Within PBEsol, a neutral Sn vacancy in tin(IV) sulfide (SnS2) [I-42d, No. 122] (supercell size: 30 atoms, chemical potential limit: Sn-rich) (remark: doubtful: it includes the strain energy of another functional's geometry) is found to have an energy of formation of 2.20 eV. CsCl-type CoTi was studied in r²SCAN (remark: doubtful), where its near-EF spin polarization equals 66.48 %. zinc-blende ScN [F-43m] was studied in PBE, where its static relative permittivity equals 13.4. As measured, ScN (Fm-3m) has a static permittivity of 29.5 (film, spectroscopic ellipsometry). Within r2SCAN+D3(BJ), a (100) slab of body-centered tetragonal zinc(II) oxide (11.0 Å thick film) is found to have an E_vac − E_CBM of 4.36 eV. As measured, ZnO (P63mc) has an electron affinity of 4.2 eV (approximate value). Within PW91, a substitutional Hg impurity at the In site in InCu3O2 [R-3m, No. 166] (site fraction 1/4) (remark: doubtful: it includes the strain energy of another functional's geometry) is found to have an energy of substitution of 0.09 eV. The (11-20) surface of Al2NP [P3m1] (6.9 Å film) was studied in PW91, where its theoretical energy gap equals 1.59 eV. Within PBE, HfMgB4 [Immm, No. 71] is found to have an average distance from Hf to its 12 nearest neighbors of 2.512 Å. awaruite (Ni3Fe) was studied in PBEsol, where its E_form equals -0.08 eV/atom. Within LDA, a (010) slab of Pt2GeSi [Pmc2_1, No. 26] (17.9 Å thick film) is found to have an electron work function of 4.92 eV. A (100) slab of polar orthorhombic zirconium oxide (8.0 Å thick film) was studied in PBE (remark: doubtful: the cells may differ in a second way, such as a distortion that only some of them made, so their differences needn't come from the stated change), where its ionization potential (IP) equals 7.13 eV. Within PBEsol, TaNbP2 [Pc] is found to have a lowest optical phonon frequency at Γ (imaginary shown as negative) of 136.3 cm-1. A (100)-oriented slab of TiIrSi2 (≈8-Å-thick layer with the outermost Ir substituted by Ru, indices in the ordered crystal's lattice basis) was studied in PBEsol, where its electron work function equals 4.76 eV. zinc-blende SnGe was studied in GFN1-xTB (tight binding), where its V/N equals 28.3 Å3/atom. Nb2Mo2Se3S3 [Pm, No. 6] was studied in rVV10 (remark: doubtful: it includes the strain energy of another functional's geometry), where its energy relative to the composition-weighted average of NbMoSe3 and NbMoS3 in their P21/m forms equals 13.27 meV/atom. A free-standing 2D crystal of Al2SeS was studied in HSE06 (remark: doubtful), where its E_vac − E_CBM equals 3.23 eV. Within PBE, Cs2K2Ag2SbBi [Pm, No. 6] is found to have an E_form of -0.36 eV/atom.